First-principles data

monoclinic ordered Hf0.75Zr0.25N (space group C2/m) / MACE-MPA-0 (machine-learned potential) / wavenumber of the lowest-lying optical phonon at the Brillouin zone centre (negative if imaginary) 88.65 cm^-1
Hf2ZrCN2 (space group C2/m), C2/m order / PET-OMat-S (machine-learned potential) / V/N 12 A^3/atom
cubic RbH (rubidium hydride) (space group Fm-3m), on the lattice of CsH / DFT-LDA / calculated minimum direct band gap 2.580 eV [measured: unstrained RbH (Fm-3m): band gap = 4.91 eV (powder, optical transmission)]
NaFeNb2O6 (space group P4/mmm), on the lattice of NaScNb2O6 / DFT (PBE) / magnetic moment 0.3 Bohr magnetons per atom